Calculated properties

* Li2Pd [R3m]: rev-vdW-DF2 average DOS within approximately ±0.2 eV of the Fermi level 0.345 states/eV per atom, mean magnitude of the group velocity on the Fermi surface 7.550 10⁵ m/s
* GaAlN2 [Cm], +2.4% equibiaxial strain in (001): GLLB-SC calculated band gap 3.95 eV
* AgTe [F-43m]: DFT (PBEsol) crystal density 6.563 g/cm^3, nearest-neighbor distance averaged over all atoms 2.685 Å, length of lattice vector a 6.200 Å, average distance from the Te site to its 4 nearest neighbors 2.685 Å; vs lab value: AgTe (empressite, Pnma): density = 7.51 g/cm³ (298 K, specific gravity)
* rutile NiF2 [P42/mnm]: DFT (r2SCAN) softest optical mode frequency at q = 0 (negative if unstable) 57.97 cm-1
* ScGaN2 [P3m1], +2% biaxial strain in the (11-20) plane: DFT (PBE) (11-20) out-of-plane strain -1.562 %
* Li3Cu5 [P3m1]: DFT (PBEsol) average DOS within approximately ±0.2 eV of the Fermi level 0.313 states/eV per atom
* MoTe2, sheet: HSE06@PBE calculated E_g (direct) 1.515 eV
* YAl3O6 [R3], -2.4% [0001] uniaxial strain: DFT (LDA) length of lattice vector a 5.003 Å, c lattice constant 12.72 Å, crystal density 4.804 g/cm^3, nearest-neighbor distance averaged over all atoms 1.884 Å, minimum distance from Y to its nearest neighbors 2.126 Å, longest Y–X distance (X = first-shell neighbor) 2.126 Å
* Sn5MgO6 [P4mm], at 2 GPa: PBE+D3(BJ) (remark: doubtful: the gap is so narrow that the bands may be inverted) average electron effective mass 0.29 m₀
* B2 MnHg: DFT (PBE) formation energy per atom 0.28 eV/atom; vs lab value: formation enthalpy = -1 kcal/mol
* D022 niobium trialuminide: DFT (PBEsol) average volume per atom 15.7 Å3/atom
* CdPb2Te3 [C2]: DFT (PBEsol) crystal density 7.707 g/cm^3, nearest-neighbor distance averaged over all atoms 2.978 Å, length of lattice vector a 7.627 Å, b-axis lattice constant 4.697 Å, c lattice constant 10.98 Å, β angle of the conventional unit cell 94.65 °
* hexagonal boron nitride, +3% [1-100] uniaxial strain: rev-vdW-DF2 mean strain normal to the load axis -0.206 %
* smithsonite (zinc(II) carbonate) [R-3c], +2.25% equibiaxial strain in (0001): HSE06@PBE calculated E_g (direct) 6.599 eV
* ScNiSb [F-43m], keeping the HoNiSb lattice: MACE-MPA-0 (machine-learned potential) (remark: without LO-TO splitting) top zone-centre optical mode 180 cm-1
* GeV4C4Sn [P3m1]: r2SCAN+rVV10 (remark: doubtful: it includes the strain energy of another functional's geometry) formation energy per atom 0.16 eV/atom
* TaTiS2Se2 [C2/m]: DFT (LDA) (remark: doubtful: it includes the strain energy of another functional's geometry) formation energy per atom -1.18 eV/atom
* MnMoN2 [P-6m2], at 9 GPa: HSEsol largest local magnetic moment (spin contribution) 2.947 μB
* ScNiP [F-43m]: WC B_0 142 GPa
* bcc elemental tantalum: DFT (PBEsol) average volume per atom 17.7 Å3/atom; vs lab value: volume = 18.01 Å³/atom (diffraction)
* In2AlP3 [P3m1], +0.8% uniaxial strain along [0001]: DFT (PBE) average volume per atom 24.5 Å3/atom
* CsCl-type lithium auride [Pm-3m]: DFT (PBE) Poisson's ratio (Voigt–Reuss–Hill average) 0.405
* WMo2S6, sheet: GFN1-xTB (tight binding) calculated E_g (direct) 1.414 eV
* Hf3Si3N8 [P-6]: DFT (PBEsol) crystal density 6.481 g/cm^3, nearest-neighbor distance averaged over all atoms 1.827 Å, length of lattice vector a 8.303 Å, c lattice constant 3.141 Å, average distance from the Hf site to its 4 nearest neighbors 2.015 Å
* YAgS2O8 [Amm2], at 10 GPa: PET-MAD-S 1.6 (machine-learned potential) average volume per atom 11.4 Å3/atom
* SnGe [I-4m2]: DFT (PBEsol) average DOS within approximately ±0.2 eV of the Fermi level 0.456 states/eV per atom
* VFe3N [P4/mmm], -1.5% equibiaxial strain in (110): DFT (PBEsol) (remark: doubtful) (110) out-of-plane strain 1.104 %
* MnS (manganous sulfide) [R-3m], -1.6% equibiaxial strain in (0001): DFT (PBEsol) length of lattice vector a 3.515 Å, c lattice constant 8.782 Å, crystal density 4.612 g/cm^3, nearest-neighbor distance averaged over all atoms 2.502 Å, minimum distance from Mn to its nearest neighbors 2.502 Å, longest Mn–X distance (X = first-shell neighbor) 2.502 Å; vs lab value: unstrained MnS (Fm-3m): density = 4.04 g/cm³ (293 K)
* rock salt calcium monoselenide: PET-MAD-S 1.6+D3(BJ) (machine-learned potential) average volume per atom 25.7 Å3/atom
* HP3-silicon(IV) sulfide: GW (G₀W₀@PBE) calculated band gap 4.62 eV
* PtNi3GeSi3 [Pm], shear strain of +4.5% between the [010] and [100] directions: PET-OMat-S (machine-learned potential) strain-induced change in total energy 7.590 meV atom⁻¹, shear stress component 4.067 GPa
* LaRhSi3 [I4mm]: DFT (r2SCAN) average volume per atom 18.0 Å3/atom